DFT results

PbTe [Fm3̄m], lattice parameters set to BaTe values
functional: rev-vdW-DF2
VRH shear modulus G: 14.82 GPa
Hill-averaged Young's modulus: 33.03 GPa
elastic tensor component C11: 39.75 GPa
elastic tensor component C12: 1.52 GPa
elastic tensor component C44: 12.50 GPa
measured: unstrained PbTe (rock salt, Fm-3m): shear modulus = 21.1 GPa (ultrasonic sound velocity), Young's modulus = 54.1 GPa (ultrasonic sound velocity)

Cs2NaInF6 [Fm-3m]
functional: PET-OMAD-S (machine-learned potential)
VRH shear modulus G: 20.25 GPa
Hill-averaged Young's modulus: 51.41 GPa
elastic tensor component C11: 62.25 GPa
elastic tensor component C12: 24.54 GPa
elastic tensor component C44: 21.25 GPa
ν_H: 0.269

CsCl-type RuSi
functional: DFT-PBEsol
VRH shear modulus G: 124.3 GPa
Hill-averaged Young's modulus: 324.9 GPa
elastic tensor component C11: 547.0 GPa
elastic tensor component C12: 146.6 GPa
elastic tensor component C44: 89.47 GPa
ν_H: 0.307

pyrite-type RhSe₂ [Pa3̄]
functional: PET-OMAD-S (machine-learned potential)
VRH shear modulus G: 49.26 GPa
Hill-averaged Young's modulus: 130.7 GPa
elastic tensor component C11: 202.4 GPa
elastic tensor component C12: 86.80 GPa
elastic tensor component C44: 44.25 GPa
ν_H: 0.326

ordered In₀.₇₅Ga₀.₂₅P [P4̄3m]
functional: PET-OMAD-S (machine-learned potential)
VRH shear modulus G: 32.28 GPa
Hill-averaged Young's modulus: 83.46 GPa
highest phonon frequency at q = 0 for the cell used in the calculation: 326.2 1/cm
InP–GaP mixing energy (F4̄3m endmembers as reference): 14.42 meV per atom
ν_H: 0.293
empirically estimated Vickers hardness: 4.874 GPa

CaF₂ [Fm3̄m], 4 GPa
functional: DFT-PBE
VRH shear modulus G: 42.28 GPa
Hill-averaged Young's modulus: 110.6 GPa
elastic tensor component C11: 175.0 GPa
elastic tensor component C12: 56.35 GPa
elastic tensor component C44: 33.62 GPa
measured: CaF2 (Fm-3m) at ambient pressure: Young's modulus = 96 GPa, C11 = 164.4 GPa (single crystal, 293 K, ultrasonic), C12 = 44.8 GPa (single crystal); CaF2 (fluorite, Fm-3m) at ambient pressure: shear modulus = 42.4 GPa (298 K), C44 = 34.7 GPa (single crystal, 293 K, ultrasonic)

Ag₂CuAl [P3m1]
functional: EAM (force field)
VRH shear modulus G: 31.67 GPa
Hill-averaged Young's modulus: 86.42 GPa
elastic tensor component C11: 164.2 GPa
elastic tensor component C12: 97.02 GPa
elastic tensor component C13: 71.62 GPa
elastic tensor component C33: 152.3 GPa

Sr [Fm3̄m]
functional: PET-OMAD-S (machine-learned potential)
VRH shear modulus G: 6.41 GPa
Hill-averaged Young's modulus: 16.25 GPa
elastic tensor component C11: 14.97 GPa
elastic tensor component C12: 9.99 GPa
elastic tensor component C44: 11.83 GPa
highest phonon frequency at q = 0 for the cell used in the calculation: 106.2 1/cm
measured: shear modulus = 6.03 GPa (α (A1), 298 K), Young's modulus = 15.7 GPa (fcc, 300 K, annealed), C11 = 14.7 GPa (single crystal, 298 K), C12 = 12.04 GPa (from measured phonon spectra), C44 = 9.9 GPa (from measured phonon spectra)

bcc Ta, 4 GPa
functional: PET-OMAD-S (machine-learned potential)
VRH shear modulus G: 27.79 GPa
Hill-averaged Young's modulus: 79.51 GPa
elastic tensor component C11: 221.4 GPa
elastic tensor component C12: 176.0 GPa
elastic tensor component C44: 31.82 GPa
ν_H: 0.431
measured: Ta (Im-3m) at ambient pressure: C11 = 260.9 GPa (single crystal, 300 K, adiabatic), C12 = 161 GPa (single crystal, 300 K), Poisson's ratio = 0.35 (annealed); Ta (bcc (A2), Im-3m) at ambient pressure: shear modulus = 69 GPa; Ta (bcc, Im-3m) at ambient pressure: Young's modulus = 185 GPa; Ta (cubic, Im-3m) at ambient pressure: C44 = 82.55 GPa (single crystal, 298 K)

AlGa₂ [Fm3̄m]
functional: WC
VRH shear modulus G: 3.01 GPa
Hill-averaged Young's modulus: 8.89 GPa
elastic tensor component C11: 63.22 GPa
elastic tensor component C12: 57.79 GPa
elastic tensor component C44: 3.23 GPa
ν_H: 0.475

beta-PbF₂, 15 GPa
functional: DFT-PBEsol
VRH shear modulus G: 19.90 GPa
Hill-averaged Young's modulus: 57.04 GPa
elastic tensor component C11: 171.5 GPa
elastic tensor component C12: 128.6 GPa
elastic tensor component C44: 18.93 GPa
measured: PbF2 (Fm-3m): C44 = 20.8 GPa (at room temperature, on a single crystal); PbF2 (cubic, Fm-3m) at ambient pressure: C11 = 88.8 GPa (single crystal, 300 K), C12 = 47.2 GPa (single crystal, 300 K); PbF2 (β, Fm-3m) at ambient pressure: shear modulus = 22.7 GPa, Young's modulus = 60.6 GPa

LaAg₃B₂ [P6/mmm]
functional: PET-MAD-S 1.6 (machine-learned potential)
VRH shear modulus G: 41.38 GPa
Hill-averaged Young's modulus: 110.5 GPa
elastic tensor component C11: 159.9 GPa
elastic tensor component C12: 89.40 GPa
elastic tensor component C13: 91.49 GPa
elastic tensor component C33: 139.9 GPa